WReSeTe3 (space group P3m1) was studied in LDA, where its density of states within about 0.2 eV of the Fermi level equals 0.566 states/eV per atom.

Experimentally, LaH2 (Fm-3m) has a plasma energy of 3.88 eV (film, ellipsometry). Within PW91, fluorite-type LaH2 (space group Fm-3m) is found to have a density of states within about 0.2 eV of the Fermi level of 0.321 states/eV per atom, a mean Fermi velocity of 5.032 10⁵ m/s, a Drude plasma energy (mean over directions) of 3.931 eV and a resistivity times mean free path, ρλ (mean over directions) of 16.76 10⁻¹⁶ Ω m².

Within vdW-DF2, TiSi (space group Cmmm) (+3% biaxial strain in the (100) plane) is found to have a density of states within about 0.2 eV of the Fermi level of 0.681 states/eV per atom and a mean in-plane stress, positive in tension of 4.338 GPa.

Within GGA-PBEsol, TiMoN2 (space group P-3m1) (+1.5% biaxial strain in the (0001) plane) (remark: doubtful) is found to have a density of states within about 0.2 eV of the Fermi level of 0.302 states/eV per atom.

HfZrN2 (space group P4/mmm) was studied in GGA-PBE, where its density of states within about 0.2 eV of the Fermi level equals 0.312 states/eV per atom, its mean Fermi velocity equals 10.11 10⁵ m/s, its shear modulus (Hill average) equals 154.4 GPa, its Young's modulus (Hill average) equals 386.2 GPa, its elastic constant C11 equals 459.5 GPa and its elastic constant C12 equals 208.7 GPa.

Within GGA-PBEsol, PdPt5Ge3 (space group Amm2) (at 8 GPa) is found to have a density of states within about 0.2 eV of the Fermi level of 0.219 states/eV per atom.

Na2GaBC2 (space group P-6m2) was studied in GGA-PBEsol, where its density of states within about 0.2 eV of the Fermi level equals 0.144 states/eV per atom.

AgSn (space group P4/mmm) was studied in r²SCAN, where its density of states within about 0.2 eV of the Fermi level equals 0.337 states/eV per atom and its mean Fermi velocity equals 12.74 10⁵ m/s.